formula  space group  system  functional  remark  result  expt.
CsK$_{3}$Se$_{2}$  Pn$\bar{3}$m  -  r²SCAN+rVV10  -  frequency of the lowest-lying optical mode 42 cm^-1; ω$_{max}$(Γ) with LO–TO splitting 159 cm^-1; frequency ω for in-phase motion of potassium and its periodic copies 99 cm^-1  -
KSr(CO3)F  P-6m2  -  DD-r²SCANH with spin-orbit coupling  -  calculated E$_{g}$ 8.74 eV  optical gap = 6.36 eV (single crystal, UV transmission cut-off wavelength)
TaVH4  P3m1  -  DFT-r2SCAN  -  E$_{form}$ -0.15 eV/atom  -
tetragonal LuLF  -  -  DFT-r2SCAN  -  ρ 6.24 g/cm^3; E$_{compound}$ − E$_{competing}$ phases -23 meV/atom; cohesive energy 5.58 eV/atom  density = 6.19 g/cm³ (scheelite, single crystal)
KIr$_{2}$As$_{2}$  I4/mmm  -  DFT-r2SCAN  -  electrical resistivity due to phonon scattering at 300 K in the direction of highest conductivity, calculated with r²SCAN 21.64 μΩ·cm; r2SCAN electrical resistivity anisotropy ratio (max/min) 5.89; resistivity due to phonon scattering at 77 K, calculated with Ziman's formula 5.41 μΩ·cm; temperature coefficient of the phonon-limited resistivity at 300 K in r2SCAN 0.35 % per K; Drude mean free time of electrons at 300 K from the r2SCAN functional 13.9 fs; plasma energy ħω_p (r2SCAN) 3.43 eV  -
KBH4  R3m  -  DFT-r2SCAN  -  atomic volume 13.9 A^3/atom  KBH4 (P42/nmc): volume = 12.01 Å³/atom (diffraction)
Lu$_{2}$Hf$_{2}$TaAg$_{3}$  P4/nmm  -  DFT-r2SCAN  -  ρ 12.05 g/cm^3; E$_{compound}$ − E$_{competing}$ phases 52 meV/atom; cohesive energy 4.89 eV/atom; density of states at the Fermi energy 0.69 per eV per atom  -
PbZrSn$_{5}$F$_{16}$  Cc  -  r²SCAN+rVV10  -  ρ 5.11 g/cm^3; cohesive energy 4.56 eV/atom  -
RbLaCd$_{3}$Se$_{5}$  P3m1  -  DFT-r2SCAN  -  ion-clamped dielectric constant (r²SCAN) 5.62  -
H$_{20}$Si$_{17}$O$_{7}$F$_{14}$  P1  -  r²SCAN+rVV10  -  ρ 1.71 g/cm^3; E$_{compound}$ − E$_{competing}$ phases 32 meV/atom; cohesive energy 4.32 eV/atom  -
TaFeAs  F$\bar{4}$3m  -  DFT-r2SCAN  -  frequency shift per unit pressure of the highest Gamma-point phonon 2.46 cm⁻¹ per GPa; Grüneisen constant of the highest-wavenumber vibration at the Brillouin zone centre 1.79; pressure derivative of the highest Raman-active phonon frequency 2.46 cm⁻¹ per GPa; lowest mode Grüneisen parameter among Γ-point phonons above 50 cm⁻¹ 1.79; B (hydrostatic compression) 213 GPa; frequency of the highest optical mode at q = 0 neglecting LO–TO splitting 292 cm^-1  -
PrRh2Si2  I4/mmm  (103) surface  DFT-r2SCAN  -  vacuum work function 3.87 eV  -
Ca2SBr2  R-3m  -  a fit to the RPA's screening (on r²SCAN's bands)  -  range-separation parameter 1.24 Å⁻¹  -
Lu2NiPd  P4/mmm  -  DFT-r2SCAN  -  E$_{form}$ -0.68 eV/atom  -
CrPS  Pmn2$_{1}$  -  r²SCAN+rVV10  -  E$_{form}$ -0.67 eV/atom  -
Hf$_{2}$BBi  R$\bar{3}$m  -  r²SCAN+rVV10  -  calculated E$_{g}$ 0.00 eV  -
BaSrPt  F-43m  -  DFT-r2SCAN  -  ρ 6.51 g/cm^3; E$_{compound}$ − E$_{competing}$ phases 43 meV/atom; cohesive energy 3.85 eV/atom; density of states at the Fermi energy 0.31 per eV per atom  -
BaW2P2  Amm2  -  DFT-PBE  -  net spin moment 0.00 μB per atom  -
RbBa$_{2}$YS$_{4}$  R$\bar{3}$m  -  DFT-r2SCAN  -  ρ 3.85 g/cm^3; cohesive energy 4.72 eV/atom  -
Ta$_{4}$Ni$_{3}$CuSi$_{4}$  Pm  -  DFT-r2SCAN  -  net spin moment 0.00 μB per atom  -
KYSiS$_{4}$  P2$_{1}$  -  DFT-r2SCAN  -  net spin moment 0.00 μB per atom  -
MgSc$_{2}$Te$_{2}$Br$_{4}$  C2/m  -  r²SCAN+rVV10  -  atomic volume 29.5 A^3/atom  -
caesium hexachloromolybdate(IV)  I4/mmm  -  r²SCAN+rVV10  -  maximum local magnetic moment 1.34 μB; μ$_{0M}$ 0.00 T  -
PtCuIn$_{3}$Sn  Pmm2  wavelength: 900, thickness: 10  PBEsol, for the best-conducting or the mean polarisation  -  lowest plasmon energy for the most conductive or the average polarisation 12.64 eV  -
WSb$_{2}$O$_{6}$  Pc  -  DFT-r2SCAN  -  atomic volume 14.3 A^3/atom  WSb2O6 (P-1): volume = 14.04 Å³/atom (295 K, diffraction)
Pd2CdZn  Cmmm  -  DFT-r2SCAN  -  E$_{form}$ -0.48 eV/atom  -
Heusler Pd$_{2}$MnAl  -  -  DFT-r2SCAN  the magnetic order is undecided  maximum local magnetic moment 4.07 μB; μ$_{0M}$ 0.88 T; absolute DOS spin polarization at E$_{F}$ 19 %; energetic preference for ferromagnetism over the lowest-lying alternative ordering 1 meV per magnetic atom  Pd2MnAl (phase not stated): ordered moment = 4.4 μB (for Mn, disordered, neutron diffraction)
soda niter (NaNO$_{3}$)  -  -  DFT-r2SCAN  -  atomic volume 12.2 A^3/atom  volume = 12.69 Å³/atom (diffraction)
YSI  Pmmn  -  r²SCAN+rVV10  -  m$_{e}$* 1.33 m₀  -
ZnInGaS$_{4}$  I$\bar{4}$  -  DFT-HSE06  -  E$_{form}$ -0.82 eV/atom  -
Zr(HPO3)2  P-3m1  -  r²SCAN, of the electrons alone, at long wavelengths  -  real part of the refractive index 1.703; Δn 0.126  -
Zr2B2S  P63/mmc  -  DFT-PBEsol  -  minimum eigenvalue of the electron-phonon resistivity tensor ρ$_{e}$-ph at 300 K 7.90 μΩ·cm; resistivity anisotropy ρ$_{max}$/ρ$_{min}$ 2.29; resistivity due to phonon scattering at 77 K, calculated with Ziman's formula 0.63 μΩ·cm; relative temperature coefficient of the electron-phonon resistivity, d(ln ρ)/dT, at 300 K 0.46 % per K; electron momentum relaxation time at 300 K (Drude model) 46.1 fs; Drude plasma frequency ω$_{p}$ from PBEsol 3.30 eV  -